Al2AsSb [P-4m2] / LDA / hole effective mass m_h* harmonically averaged over directions: 0.192 m_e
NiPS3 [C2/m], strained +6.75% in shear between [100] and [010] / PBE+D3(BJ) / hole effective mass m_h* harmonically averaged over directions: 0.821 m_e / largest single-site spin moment (m_max): 1.074 μ_B / elastic strain energy: 13.75 meV/atom / shear stress τ: 3.675 GPa; vs measured: unstrained NiPS3 (monoclinic layered honeycomb, C2/m): ordered moment 1.05 μB (for Ni, quoted from earlier experiment)
Y6ScGaN8 (yttrium scandium gallium nitride) [P2/m], -1.2% (001) biaxial strain / GGA-PBEsol (remark: doubtful: the gap is so narrow that the bands may be inverted) / hole effective mass m_h* harmonically averaged over directions: 0.355 m_e
wurtzite GaN [P63mc], -1.5% biaxial strain in the (0001) plane / PBE+D3(BJ) / hole effective mass m_h* harmonically averaged over directions: 0.419 m_e / elastic strain energy: 6.825 meV/atom / average in-plane stress (σ_xx + σ_yy)/2 (tensile > 0): -6.219 GPa; vs measured: unstrained GaN (P63mc): hole mass 0.6 m_e (300 K)
SrPbF2I2 [R-3m] / GGA-PBEsol / hole effective mass m_h* harmonically averaged over directions: 1.262 m_e
ZrHfSrBaO6 [Pmmm] / r²SCAN (remark: doubtful) / hole effective mass m_h* harmonically averaged over directions: 1.283 m_e
KBiTi2O6 (potassium bismuth titanium oxide) [Amm2] / GGA-PBE / hole effective mass m_h* harmonically averaged over directions: 1.554 m_e
Sc5AlN6 (scandium aluminum nitride) [P31m] / AM05 / hole effective mass m_h* harmonically averaged over directions: 0.373 m_e
WTeMo2O12 [Cm], (001) plane strained biaxially by -1.5%, remaining dimensions unchanged / optB88-vdW (remark: doubtful) / hole effective mass m_h* harmonically averaged over directions: 1.565 m_e
ScGaO3 (scandium gallium oxide) [R32] / WC (remark: doubtful) / hole effective mass m_h* harmonically averaged over directions: 1.390 m_e
Cd2ZnTe3 [I-4m2], -1% uniaxial strain along [001] / GGA-PBEsol / hole effective mass m_h* harmonically averaged over directions: 0.155 m_e / elastic strain energy: 0.324 meV/atom / uniaxial stress (+ tensile, − compressive): -0.282 GPa
HfSnS4 (hafnium tin sulfide) [Pc] / AM05+U / hole effective mass m_h* harmonically averaged over directions: 0.520 m_e